Computed values

Formula	Symmetry	Case	Theory	Result	observed
FeK3O3	C2/m	-	r2SCAN meta-GGA	maximum local magnetic moment 3.51 μB; magnetization 0.00 T; energetic preference for ferromagnetism over the lowest-lying alternative ordering -93 meV per magnetic atom	-
Tl2GeTe5	I4/mcm	no spin	r2SCAN+rVV10	K_0 26 GPa	-
Ca3Cr2O6	C2/m	-	the learned potential PET-OMATPES, at its own relaxed structure and not DFT's	volume V after geometry optimisation with a machine-learned force field 12.30 Å³/atom; E_f (MLIP energies, MLIP-relaxed geometries) -2.821 eV/atom; ΔE_MLIP vs. competing phases (all phases MLIP-relaxed) 70 meV per atom	-
rhodium(III) oxide	R-3m	-	r2SCAN meta-GGA	theoretical direct band gap 0.91 eV	Rh2O3 (III, Pbca): band gap 1.2 eV
BeCuLiS2	P3m1	-	r2SCANh	average volume per atom 14.6 Å³/atom	-
BCrF5	C2	-	r2SCAN+rVV10	ρ_calc 3.28 g cm⁻³; energy above the convex hull of competing phases 23 meV per atom; cohesive energy 4.99 eV/atom	-
CrVO4-type InPO4	Cmcm	-	r2SCAN+rVV10	average volume per atom 12.0 Å³/atom	volume 11.75 Å³/atom (diffraction)
phosphorus pentoxide	Cm	-	r2SCAN+rVV10	elastic shear modulus 37 GPa; Young's modulus (Y) 92 GPa	P2O5 (amorphous): shear modulus 12.1 GPa, Young's modulus 31.3 GPa (293 K)
Al2CoCu3Ti2	Pn-3m	-	DFT (PBE)	average volume per atom 13.4 Å³/atom	-
LiAsF6	R-3	-	r2SCAN0	magnetic moment 0.00 μB per atom	-
Cl6Cs2HgNi	Fm-3m	-	r2SCAN+rVV10	ρ_calc 4.68 g cm⁻³; cohesive energy 3.07 eV/atom	-
IrNdSb	P6_3mc	-	r2SCAN meta-GGA	average volume per atom 22.7 Å³/atom	-